Calculated properties

ordered Hg0.25Zn0.75S (P-43m) was studied in r2SCAN+rVV10, where its modulus of rigidity equals 27 GPa and its elastic modulus (E) equals 72 GPa.
ordered PtGe0.5Si0.5 (Pmc21) was studied in r2SCAN, where its formation energy per atom equals -0.57 eV/atom.
The (10-1) surface of Sr6PtTi5O18 (C2/m) (on: cation) was studied in r2SCAN (remark: with the H2O and NH3 split), where its adsorption energy difference (H2O minus NH3) at a metal or metalloid cation site equals -0.66 eV.
Li3Pd4Sc3Te14 (P3m1) was studied in r2SCAN+rVV10, where its calculated density equals 6.51 g/cc, its energy relative to competing phases equals 51 meV atom⁻¹, its cohesive energy per atom equals 3.75 eV/atom and its total DOS at the Fermi energy equals 0.30 per eV per atom.
Zr (R-3m) was studied in r2SCAN, where its formation energy per atom equals 0.04 eV/atom.
HfY6GdSi8O28 (P1) was studied in r2SCAN (remark: the magnetic order is undecided), where its highest magnetic moment on any atom equals 6.78 μB, its saturation magnetisation μ_0M_s equals 0.12 T and its energetic preference for ferromagnetism over the lowest-lying alternative ordering equals -28 meV per magnetic atom.
GaAc2LaN3 (P21) was studied in r2SCAN, where its modulus of rigidity equals 51 GPa and its elastic modulus (E) equals 131 GPa.
Within r2SCAN, SrCa(O2)2 (C2) is found to have a modulus of rigidity of 39 GPa and an elastic modulus (E) of 102 GPa.
VCr4 (I4/m) was studied in r2SCAN, where its average volume per atom equals 12.9 A^3/atom.
The (100) face of AlFe4Ti2SiH (Pmmm) (spin polarization neglected) was studied in PBEsol, where its specific surface energy equals 2.65 J m⁻².
Within r2SCAN, NiPrGe2 (Cmcm) is found to have a bulk modulus B_0 of 104 GPa.
The (11-20) face of Al2OsRu2Ti (P-3m1) was studied in r2SCAN (remark: on (11−20), next to Os, Ru and Ti), where its r²SCAN co-adsorption energy of adjacent N2 fragments equals -2.74 eV.
Within r2SCAN, Pd2Zr2Hf (P4/nmm) is found to have a calculated band gap of 0.00 eV.
Within r2SCAN, the (110) face of YRbCs2H5F (I4mm) is found to have a specific surface energy of 0.24 J m⁻².
MnSbS2Br (C2/m) was studied in r2SCAN+U+rVV10, where its calculated density equals 4.60 g/cc and its energy relative to competing phases equals -34 meV atom⁻¹.
GaO2H2Cl (C2/c) was studied in HSE06, where its calculated direct band gap equals 6.18 eV and its calculated energy gap including spin-orbit interaction equals 6.11 eV.
Zr2N2Te (C2/c) was studied in r2SCAN, where its magnetic moment equals 0.00 μ_B/atom.
Within r2SCAN, SnAu2BaSe4 (P-421c) is found to have an average volume per atom of 29.4 A^3/atom.
Within r2SCAN, Hg2Zr3C2 (R-3m) is found to have an average volume per atom of 17.2 A^3/atom.
Ga2Ni2Li2Ge (R3m) was studied in r2SCAN, where its average volume per atom equals 12.7 A^3/atom.
Within PBE0, Al2PI2Br (I-4) is found to have a formation energy per atom of -0.82 eV/atom.
V2In2O7 (Fd-3m) was studied in r2SCAN (remark: the magnetic order is undecided), where its highest magnetic moment on any atom equals 0.80 μB, its saturation magnetisation μ_0M_s equals 0.20 T and its energetic preference for ferromagnetism over the lowest-lying alternative ordering equals 1 meV per magnetic atom.
The (001) face of Sn9Pd6Zr5 (Pnna) was studied in r2SCAN, where its specific surface energy equals 0.49 J m⁻².
CuSr2O2Cl (R-3m) was studied in r2SCAN, where its formation energy per atom equals -2.38 eV/atom.
Within r2SCAN, NbGe2 (P6222) is found to have a magnetic moment of 0.00 μ_B/atom.
LiAlC (Pnma) was studied in r2SCAN, where its static dielectric constant for point-charge screening equals 12.4.
Within r2SCAN, Zr15Bi16AgO56 (P1) is found to have an average volume per atom of 14.8 A^3/atom.
Within RPBE, the (010) face of NiCo9Fe5Si5 (Pmn21) is found to have a RPBE ΔE_ads(*H) of -0.53 eV, an adsorption energy of OH calculated with the RPBE functional of -0.08 eV and a H adsorption energy minus OH adsorption energy (RPBE) of -0.45 eV.
Within r2SCAN, MgSi2B12 (Imma) is found to have an average volume per atom of 9.3 A^3/atom. In the lab, MgSi2B12 (Pnma) shows a volume of 9.35 Å³/atom (diffraction).
AlCu6Ni10W (Pmm2) was studied in r2SCAN (remark: the magnetic order is undecided), where its magnetic moment equals 0.09 μ_B/atom.
K3NaMg6Sn2O12 (C2/m) was studied in r2SCAN+rVV10, where its magnetic moment equals 0.00 μ_B/atom.
K4Sc2S5 (P21/c) was studied in r2SCAN+rVV10, where its bulk modulus B_0 equals 35 GPa.